Q: What does DFT-PBE give for AlScLa2O6 (space group P4/mmm)?
A: The volume per atom is 12 Å³ per atom.

Task: estimate the DFT (LDA) result for Sb2STe2 (space group R3m) (+1% biaxial strain in the (0001) plane).
Answer: volume per atom 28 Å³ per atom

Task: estimate the DFT-PBEsol result for O'3-NaNiO2 (space group C2/m) (-2.4% biaxial strain in the (001) plane).
Answer: volume per atom 9 Å³ per atom
Experiment gives unstrained NaNiO2 (C2/m) a volume of 9.98 Å³/atom (diffraction).

Q: What does DFT-PBEsol give for MoZr2HfN4 (space group Pmm2)?
A: The volume per atom is 11 Å³ per atom.

Q: What does DFT-PBE give for TaLaSr2As4 (space group C2/m) (+1% uniaxial strain along [010])?
A: The volume per atom is 27 Å³ per atom.

Task: estimate the MACE-MPA-0 (machine-learned potential) result for VSiO4 (space group I41md).
Answer: volume per atom 9 Å³ per atom

Q: What does DFT (LDA) give for InNi2Sb (space group Pmn21) (-3% uniaxial strain along [001])?
A: The volume per atom is 16 Å³ per atom.

Task: estimate the DFT-PBEsol result for α-cristobalite SiO2.
Answer: volume per atom 15 Å³ per atom
When it is measured, the volume is 14.35 Å³/atom (diffraction).

Q: What does DFT-PBEsol give for Co2HfSi2 (space group I4/mmm) (-2.4% biaxial strain in the (001) plane)?
A: The volume per atom is 13 Å³ per atom.

Task: estimate the LAK result for ZrO2 (space group P42/nmc) (-1.6% biaxial strain in the (001) plane).
Answer: volume per atom 11 Å³ per atom
Experiment gives unstrained ZrO2 (P42/nmc) a volume of 11.13 Å³/atom (diffraction).

Q: What does SevenNet-l3i5+D3(BJ) (machine-learned potential) give for NiAs-type MgTe (-1% biaxial strain in the (10-10) plane)?
A: The volume per atom is 25 Å³ per atom.
In the lab, unstrained MgTe (P63mc) shows a volume of 32.42 Å³/atom (diffraction).

Task: estimate the GFN1-xTB (tight binding) result for Si7Ge (space group P-43m).
Answer: volume per atom 22 Å³ per atom